Ga2PoTe4 (I4/m) by LDA -> mean atomic volume 30.6 A^3/atom
CsLi2RbS2 (P4mm) by GW (G₀W₀@HSE06) -> calculated E_gap 4.70 eV
kesterite Cu2Se4SnZn (I-4), biaxially strained by +1% in the (100) plane, cell otherwise fixed by r²SCAN -> mean nearest-neighbour (NN) spacing 2.457 Å, minimum first-shell coordination distance d_min of Sn 2.597 Å, longest center-to-vertex distance in the Sn coordination polyhedron 2.597 Å
Sr2Bi2O7 (Imma), -2.4% uniaxial strain along [001] by HSE06 -> calculated E_gap 1.81 eV
Cd2Hg3Se8Zn3 (P3m1) by r²SCAN (remark: doubtful: the gap is so narrow that the bands may be inverted) -> me* 0.04 m₀
Al4CuTi (P4/mmm) by r²SCAN -> mean atomic volume 18.0 A^3/atom
C2LiLuO6 (R-3) by r2SCAN+D3(BJ)-ATM -> εs 10.5
InGa2PAs2 (Cm) by MS2 (remark: doubtful: it includes the strain energy of another functional's geometry) -> formation energy per atom -0.31 eV atom⁻¹
PdZn2 (Fm-3m) by r2SCAN-L -> DOS near EF (about ±0.2 eV) 0.308 states/eV per atom, ⟨vF⟩ 11.04 10⁵ m/s
CoIn4Ni3 (Im-3m) by MACE-MPA-0 (machine-learned potential) (remark: without LO-TO splitting) -> highest phonon wavenumber at q = 0 (without LO–TO splitting) 192 1/cm
IrMnO3 (R-3) by r²SCAN (remark: not the ground state) -> calculated E_gap 0.00 eV
OSc2Zn (R3m), lattice parameters set to MgSc2O values by r²SCAN -> frequency of the lowest Γ-point optical mode (negative values denote imaginary frequencies) 81.93 1/cm
NbRu3Si2 (P4/mmm) by PET-OMat-S (machine-learned potential) -> frequency of the lowest Γ-point optical mode (negative values denote imaginary frequencies) 48.11 1/cm
HgS2Sn (P4/mmm) by rVV10 -> ρ 6.739 g cm⁻³, mean nearest-neighbour (NN) spacing 2.868 Å, cell length a 4.059 Å, unit cell dimension c 5.735 Å, mean distance d_avg of the 3 nearest atoms from the Hg site 2.868 Å
AuIr4Lu (F-43m) by PBEsol -> formation energy per atom -0.18 eV atom⁻¹
AuFe2Pd3 (P4/mmm) by PBEsol -> frequency of the lowest Γ-point optical mode (negative values denote imaginary frequencies) 66.50 1/cm
Ag2B2SeTe3 (C2), under biaxial strain of -1.5% in the (001) plane by r²SCAN (remark: doubtful) -> εs 11.4
Au4Ge2Zn (P4/mmm) by optB88-vdW -> calculated E_gap 0.00 eV
MoSi4Ta2Ti (Pmm2) by PET-OMAD-S (machine-learned potential) (remark: without LO-TO splitting) -> highest phonon wavenumber at q = 0 (without LO–TO splitting) 424 1/cm
CdI2-type S2Si (P-3m1), under uniaxial strain of +1.5% in the [11-20] direction by B3LYP -> calculated E_gap 2.66 eV
Ca2ZnNSb (P4/mmm) by r²SCAN -> mean atomic volume 20.0 A^3/atom
B2MgSSe3 (Cm) by B3LYP+SOC (remark: doubtful: it includes the strain energy of another functional's geometry) -> energy of mixing ΔE_mix (reference states: MgB2S4 and MgB2Se4, both in space group I4/m) 3.963 meV per atom
Cu2LiSi (Fm-3m) by PBEsol -> mean atomic volume 11.5 A^3/atom; vs expt.: volume 12.04 Å³/atom (diffraction)
AlAs2Ga5N4 (P3m1) by r²SCAN -> frequency of the lowest Γ-point optical mode (negative values denote imaginary frequencies) 43.61 1/cm
AgGaMg2Te4 (I-42m), under uniaxial strain of +1.5% in the [001] direction by AM05 -> mean atomic volume 32.3 A^3/atom
ordered CrTe0.75Se1.25 (R3) by r²SCAN -> ρ 6.386 g cm⁻³, mean nearest-neighbour (NN) spacing 2.588 Å, cell length a 8.857 Å, unit cell dimension c 11.32 Å, mean nearest-neighbour (NN) distance of selenium for a coordination number of 4 2.662 Å, mean nearest-neighbour (NN) distance of tellurium for a coordination number of 4 2.748 Å
Cd2HgMgS4 (I-42m), under biaxial strain of -0.5% in the (001) plane by HSE06 -> calculated direct band gap 2.200 eV
Mg2Zn3SSe4 (Cm) by LDA -> calculated E_gap 1.56 eV
Pb3Rh2Sn (Pn-3m) by r2SCAN-L (remark: doubtful) -> DOS near EF (about ±0.4 eV) 0.547 states/eV per atom, energy of mixing ΔE_mix (reference states: RhSn2 and RhPb2, both in space group Fm-3m) 20.97 meV per atom
LaSn2 (I41/amd) by r²SCAN -> frequency of the lowest Γ-point optical mode (negative values denote imaginary frequencies) 19.66 1/cm
Ag2AuIn (P4/mmm) by LAK (remark: doubtful: it includes the strain energy of another functional's geometry) -> formation energy per atom -0.04 eV atom⁻¹
ordered InP0.5Sb0.5 (P3m1) by r²SCAN -> mean atomic volume 30.3 A^3/atom